When monoclinic MoNbVSi6 in P2, No. 3 is calculated with SevenNet-l3i5 (machine-learned potential) (remark: without LO-TO splitting), the maximum zone-center phonon frequency (no LO-TO splitting) is 390 cm^-1.

When rhombohedral GeSb2S4 in R3m, No. 160 (at 1.5 GPa) is calculated with rVV10 (remark: without LO-TO splitting), the maximum zone-center phonon frequency (no LO-TO splitting) is 285 cm^-1.

In experiments on unstrained Te (P3221), the highest zone-centre phonon is 141 cm⁻¹ (Raman at room temperature). When trigonal Te in P3_121, No. 152 (+1% biaxial strain in the (0001) plane, other dimensions held) is calculated with DFT (PBE) (remark: without LO-TO splitting), the maximum zone-center phonon frequency (no LO-TO splitting) is 131 cm^-1.

Experiment gives GaN (P63mc) a highest zone-centre phonon of 692 cm⁻¹ (300 K, inelastic x-ray scattering). We ran LAK on wurtzite GaN in P63mc (remark: without LO-TO splitting) and found that its maximum zone-center phonon frequency (no LO-TO splitting) is 691 cm^-1.

We ran rVV10 on rhombohedral ReSTe in R3m, No. 160 (remark: without LO-TO splitting) and found that its maximum zone-center phonon frequency (no LO-TO splitting) is 353 cm^-1.

When orthorhombic Fe2PtCo in Pmmm, No. 47 is calculated with EAM (force field) (remark: without LO-TO splitting), the maximum zone-center phonon frequency (no LO-TO splitting) is 281 cm^-1.

We ran DFT (PBEsol) on tetragonal SrAg2Si2 in I4/mmm, No. 139 (+1% biaxial strain in the (001) plane) (remark: without LO-TO splitting) and found that its maximum zone-center phonon frequency (no LO-TO splitting) is 397 cm^-1.

We ran DFT (PBE) on rhombohedral In2PN in R3m, No. 160 (remark: without LO-TO splitting) and found that its maximum zone-center phonon frequency (no LO-TO splitting) is 467 cm^-1.

When orthorhombic In2AlSbAs2 in Imm2, No. 44 is calculated with WC (remark: without LO-TO splitting), the maximum zone-center phonon frequency (no LO-TO splitting) is 337 cm^-1.

When tetragonal ordered Sc0.5In0.5N in P4/mmm, No. 123 (+1.5% uniaxial strain along [001]) is calculated with DFT (PBEsol) (remark: without LO-TO splitting), the maximum zone-center phonon frequency (no LO-TO splitting) is 481 cm^-1.

We ran EAM (force field) on tetragonal Fe2PtPd9 in P4/mmm, No. 123 (remark: without LO-TO splitting) and found that its maximum zone-center phonon frequency (no LO-TO splitting) is 224 cm^-1.

When BP (zinc blende, F-43m) at ambient pressure is measured, the highest zone-centre phonon is 794 cm⁻¹ (300 K, Raman scattering). We ran DFT-LDA on wurtzite BP in P6_3mc, No. 186 (at 10 GPa) (remark: without LO-TO splitting) and found that its maximum zone-center phonon frequency (no LO-TO splitting) is 860 cm^-1.

As measured, Ge0.25Si0.75 (diamond-type random alloy, Fd-3m) has a highest zone-centre phonon of 502 cm⁻¹ (film, 300 K, Raman scattering). We ran DFT-LDA on trigonal ordered Ge0.25Si0.75 in P3m1, No. 156 (remark: without LO-TO splitting) and found that its maximum zone-center phonon frequency (no LO-TO splitting) is 495 cm^-1.

When hexagonal Sc2AlSb3 in P-6m2, No. 187 is calculated with PET-OMat-S (machine-learned potential) (remark: without LO-TO splitting), the maximum zone-center phonon frequency (no LO-TO splitting) is 251 cm^-1.

When NaYSe2 in R-3m is calculated with DFT (PBE) (remark: without LO-TO splitting), the maximum zone-center phonon frequency (no LO-TO splitting) is 213 cm^-1.

Measurements on ScN (Fm-3m) find a highest zone-centre phonon of 340.7 cm⁻¹ (film, spectroscopic ellipsometry). When rock-salt ScN in Fm-3m (+1.12% shear strain between [110] and [001]) is calculated with PW91 (remark: without LO-TO splitting), the maximum zone-center phonon frequency (no LO-TO splitting) is 290 cm^-1.

We ran PET-MAD-S 1.6 (machine-learned potential) on rhombohedral TaNb3WC5 in R3m, No. 160 (remark: without LO-TO splitting) and found that its maximum zone-center phonon frequency (no LO-TO splitting) is 615 cm^-1.

When SiC (3-layer polytype, F-43m) is measured, the highest zone-centre phonon is 795 cm⁻¹ (Raman). We ran non-SCC DFTB (tight binding) on 2H-SiC in P63mc (remark: without LO-TO splitting) and found that its maximum zone-center phonon frequency (no LO-TO splitting) is 785 cm^-1.

When monoclinic ZrGe3Si2N8 in Pm, No. 6 is calculated with MACE-MPA-0 (machine-learned potential) (remark: without LO-TO splitting), the maximum zone-center phonon frequency (no LO-TO splitting) is 814 cm^-1.

When cubic HfTa3C4 in Pm-3m, No. 221 (+2% biaxial strain in the (111) plane) is calculated with DFT (PBE) (remark: without LO-TO splitting), the maximum zone-center phonon frequency (no LO-TO splitting) is 627 cm^-1.

We ran PET-MAD-S 1.6 (machine-learned potential) on monoclinic Al6P2As3Sb in Cm, No. 8 (+1.6% uniaxial strain along [001]) (remark: without LO-TO splitting) and found that its maximum zone-center phonon frequency (no LO-TO splitting) is 391 cm^-1.

We ran SevenNet-l3i5 (machine-learned potential) on rock-salt SmO (at 6 GPa) (remark: without LO-TO splitting) and found that its maximum zone-center phonon frequency (no LO-TO splitting) is 301 cm^-1.

Experimentally, unstrained CuBr (F-43m) has a highest zone-centre phonon of 138 cm⁻¹ (single crystal, 80 K, Raman). When CuBr-IV (+2.25% biaxial strain in the (001) plane) is calculated with PBE+D3(BJ) (remark: doubtful: the cell may not be fully relaxed; without LO-TO splitting), the maximum zone-center phonon frequency (no LO-TO splitting) is 167 cm^-1.

When orthorhombic HgBe2SeTe2 in Imm2, No. 44 is calculated with PET-MAD-S 1.6+D3(BJ) (machine-learned potential) (remark: without LO-TO splitting), the maximum zone-center phonon frequency (no LO-TO splitting) is 495 cm^-1.